ordered Ge0.125Si0.875 (Pm), +1.5% shear deformation between [010] and [100] / PBEsol (remark: without LO-TO splitting) / highest optical phonon frequency at Γ 498 1/cm
Mo1 S5 Se1 W2, isolated sheet, uniaxial strain ε_xx = +0.5%, x ∥ shortest lattice vector / HSE06@PBE / theoretical electronic band gap 2.3 eV
Ti2SiGe (Pmmm), -1% uniaxial strain along [001] / PBEsol / density of states N(E) averaged over approximately E_F ± 0.2 eV 0.588 states/eV per atom / strain-induced change in total energy 0.382 meV per atom / σ_uniaxial (tensile > 0) -0.631 GPa
YIn2GaN4 (I4/mmm) / MACE-MPA-0 (machine-learned potential) / formation energy per atom -0.3 eV atom⁻¹
Cd6 Mg2 S3 Se5 (Cm), (001)-plane biaxial strain: +2% / MACE-MPA-0 (machine-learned potential) / strain-induced change in total energy 4.154 meV per atom / mean in-plane stress σ_∥ (positive = tensile) 1.183 GPa
3R-TaSe2 (R3m), started as R3m (form 1) / LDA / density of states N(E) averaged over approximately E_F ± 0.2 eV 0.799 states/eV per atom / average electron speed at the Fermi level 2.743 10⁵ m/s
Ag2 S1 (Cmcm), (001) biaxial strain, ε_∥ = -1.5%, ε_⊥ = 0 / RPBE (remark: without LO-TO splitting) / highest optical phonon frequency at Γ 276 1/cm
Ge1 Mg2 O6 Sn1 (R3) / rigid-ion Morse (force field) / elastic stiffness c44 57.76 GPa / VRH Poisson's ratio 0.294 / speed of sound (longitudinal, polycrystalline) 7.188 km/s / polycrystalline shear wave velocity 3.885 km/s / elastic Debye temperature θ_D 586.5 K
tetragonal HfO2, +1% strain applied along the [001] axis / PBEsol / theoretical E_g (direct) 4.729 eV [experiment: unstrained HfO2 (phase not stated): smallest direct gap = 5.9 eV]
Hg (I4/mmm) / optB88-vdW / mean atomic volume 29 A^3/atom [experiment: Hg (P21/c): volume = 45.13 Å³/atom (diffraction)]
Cr2 F5 (C2/c) / PBE / VRH shear modulus G 28.83 GPa / Young's modulus E in the Hill approximation 70.29 GPa / highest spin magnetic moment among all atomic sites 2.973 μB [experiment: ordered moment = 2.66 μB (for Cr, 2 K, neutron powder diffraction)]
beta-Sn (I41/amd) / PBE / density of states N(E) averaged over approximately E_F ± 0.2 eV 0.505 states/eV per atom / average electron speed at the Fermi level 12.30 10⁵ m/s
Hf1 Mo2 S8 Sn1 (C2/m) / WC / theoretical electronic band gap 0.0 eV
Ru2CoNiSi8 (R3m), at 8 GPa / PBE / lattice constant a 3.770 Å / unit-cell edge length c 39.41 Å / ρ_calc 5.590 g/cc / mean nearest-neighbour (NN) spacing 2.332 Å / distance from ruthenium to the closest atom in its first coordination shell 2.368 Å / largest Ru–ligand distance in the first coordination shell 2.473 Å
Lu1 Nb1 O6 Pb2 (P4/mmm) / PBEsol (remark: doubtful) / electron band mass 0.46 m_0
Ba2GaTaO6 (P4/mmm), -1.2% biaxial strain in the (100) plane / HSE06@PBE / theoretical E_g (direct) 3.444 eV
Ag1 F6 Na2 Sc1 (Fm-3m) / r²SCAN / theoretical E_g (direct) 2.613 eV
SiO2 (I-4), +0.75% biaxial strain in the (110) plane / PET-OMAD-S (machine-learned potential) / mean atomic volume 16 A^3/atom [experiment: unstrained SiO2 (P3221): volume = 12.55 Å³/atom (diffraction)]
ordered AlP0.4As0.6 (R3m), (0001)-plane biaxial strain: +0.5% / r²SCAN / mean atomic volume 22 A^3/atom
Al5 N1 P4 (Imm2), +1.6% strain applied along the [010] axis / PBE+D3(BJ) / reciprocal of the direction-averaged inverse hole effective mass 0.453 m_0
Cu2AgSn (Fm-3m) / MACE-MPA-0 (machine-learned potential) / mean atomic volume 16 A^3/atom
NbTi3Si2Ge2 (Pmmm) / PET-OMat-S (machine-learned potential) / mean atomic volume 16 A^3/atom
In1 S1 (P-6m2) / PBE+D3(BJ) / lowest optical phonon frequency at Γ (imaginary shown as negative) 21.81 1/cm
ordered Sc0.75Al0.25N (C2/m), (001)-plane biaxial strain: -2.4% / LDA / strain-induced change in total energy 19.72 meV per atom / mean in-plane stress σ_∥ (positive = tensile) -13.47 GPa